Simulation summary

vdW-DF gives HfZrO4 (P-4m2, #115) (remark: without LO-TO splitting) a highest optical phonon frequency at Γ of 633 cm⁻¹. MACE-MPA-0 (machine-learned potential) gives Ge11Si (P3m1, #156) (remark: without LO-TO splitting) a highest optical phonon frequency at Γ of 345 cm⁻¹. MACE-MPA-0 (machine-learned potential) predicts that YSc2N3 (Immm, #71) (remark: without LO-TO splitting) has a highest optical phonon frequency at Γ of 541 cm⁻¹. r²SCAN predicts that BaPbO3 (Imma) (+0.5% uniaxial strain along [100]) (remark: without LO-TO splitting) has a highest optical phonon frequency at Γ of 611 cm⁻¹. SevenNet-0 (machine-learned potential) predicts that Ga5AlPSb5 (Cm, #8) (remark: without LO-TO splitting) has a highest optical phonon frequency at Γ of 307 cm⁻¹. GGA-PBEsol gives NaLiBr2 (P4/mmm) (remark: without LO-TO splitting) a highest optical phonon frequency at Γ of 191 cm⁻¹. PET-MAD-S 1.6 (machine-learned potential) predicts that BaSrF4 (P4/nmm, #129) (remark: without LO-TO splitting) has a highest optical phonon frequency at Γ of 353 cm⁻¹. GGA-PBEsol gives BaSnTi2O6 (Pmm2, #25) (remark: without LO-TO splitting) a highest optical phonon frequency at Γ of 774 cm⁻¹. GFN1-xTB (tight binding) predicts that zinc-blende InN ((001) plane strained biaxially by -4.5%, remaining dimensions unchanged) (remark: without LO-TO splitting) has a highest optical phonon frequency at Γ of 476 cm⁻¹. As measured, InN (F-43m) has a highest zone-centre phonon of 457 cm⁻¹ (film, Raman scattering). r²SCAN predicts that famatinite-type Ga3AlAs4 ((100)-plane biaxial strain: +1.5%) (remark: without LO-TO splitting) has a highest optical phonon frequency at Γ of 356 cm⁻¹. GGA-PBEsol predicts that In2GaAlS6 (P-6m2, #187) (remark: without LO-TO splitting) has a highest optical phonon frequency at Γ of 443 cm⁻¹. PET-OMat-S (machine-learned potential) gives Heusler TiFe2Sn (Fm-3m) (remark: without LO-TO splitting) a highest optical phonon frequency at Γ of 254 cm⁻¹. GGA-PBE gives Cr2PAs (P-6m2, #187) (remark: without LO-TO splitting) a highest optical phonon frequency at Γ of 325 cm⁻¹. GFN1-xTB (tight binding) gives anatase (TiO2) (ε_[001] = -1%, uniaxial) (remark: without LO-TO splitting) a highest optical phonon frequency at Γ of 533 cm⁻¹. When unstrained TiO2 (anatase, I41/amd) is measured, the highest zone-centre phonon is 639 cm⁻¹ (powder, Raman). PET-OMat-S (machine-learned potential) gives AuCo2BiO4 (C2/m, #12) (remark: without LO-TO splitting) a highest optical phonon frequency at Γ of 586 cm⁻¹. r2SCAN+D3(BJ) predicts that SiCl3 (C2/m, #12) (remark: without LO-TO splitting) has a highest optical phonon frequency at Γ of 620 cm⁻¹. GGA-PBEsol predicts that Au2HgSiTe4 (I-42m, #121) (remark: without LO-TO splitting) has a highest optical phonon frequency at Γ of 324 cm⁻¹. MACE-MPA-0+D3(BJ) (machine-learned potential) gives Ti3GeO8 (Cmmm, #65) (lattice fixed to that of Sn3GeO8) (remark: without LO-TO splitting) a highest optical phonon frequency at Γ of 669 cm⁻¹. PET-OMat-S (machine-learned potential) gives Mn2RuCoGe2 (P-6m2) (remark: without LO-TO splitting) a highest optical phonon frequency at Γ of 285 cm⁻¹. r²SCAN predicts that AlBAs2 (R3m, #160) (remark: without LO-TO splitting) has a highest optical phonon frequency at Γ of 638 cm⁻¹. PET-OMAD-S (machine-learned potential) gives tetragonal CsO2 (I4/mmm, #139) ((001)-plane biaxial strain: -3.6%) (remark: without LO-TO splitting) a highest optical phonon frequency at Γ of 1184 cm⁻¹. When unstrained CsO2 (I4/mmm) is measured, the highest zone-centre phonon is 1134 cm⁻¹ (powder, 295 K, Raman). MACE-MPA-0 (machine-learned potential) gives Co2Au3 (R-3m) (remark: without LO-TO splitting) a highest optical phonon frequency at Γ of 197 cm⁻¹. GGA-PBEsol predicts that Al3InP4 (P-43m) (+1% biaxial strain in the (001) plane) (remark: without LO-TO splitting) has a highest optical phonon frequency at Γ of 418 cm⁻¹. PET-MAD-S 1.6 (machine-learned potential) predicts that ZrTiN2 (P-6m2, #187) ((0001)-plane biaxial strain: -0.75%) (remark: without LO-TO splitting) has a highest optical phonon frequency at Γ of 683 cm⁻¹. MACE-MPA-0 (machine-learned potential) predicts that FeMn2SnO6 (R3, #146) (remark: not the ground state; without LO-TO splitting) has a highest optical phonon frequency at Γ of 539 cm⁻¹. SevenNet-0 (machine-learned potential) predicts that TiNbO4 (P-4m2, #115) (remark: without LO-TO splitting) has a highest optical phonon frequency at Γ of 553 cm⁻¹. MACE-MPA-0 (machine-learned potential) predicts that Ga2AlBN4 (P3m1, #156) (remark: without LO-TO splitting) has a highest optical phonon frequency at Γ of 1028 cm⁻¹. EAM (force field) predicts that L10 NiCu (P4/mmm) (remark: without LO-TO splitting) has a highest optical phonon frequency at Γ of 277 cm⁻¹. GGA-PBEsol gives LaOCl (P4/nmm, #129) (remark: without LO-TO splitting) a highest optical phonon frequency at Γ of 461 cm⁻¹. rigid-ion Morse (force field) gives ZnCr2O4 (Fd-3m, #227) (remark: not the ground state; without LO-TO splitting) a highest optical phonon frequency at Γ of 846 cm⁻¹. When it is measured, the highest zone-centre phonon is 688 cm⁻¹ (cubic spinel, single crystal, 300 K, Raman scattering). GGA-PBE gives hexagonal WC (P-6m2, #187) (remark: without LO-TO splitting) a highest optical phonon frequency at Γ of 603 cm⁻¹. MACE-MPA-0 (machine-learned potential) predicts that HgSiNSb (P3m1, #156) (remark: without LO-TO splitting) has a highest optical phonon frequency at Γ of 732 cm⁻¹.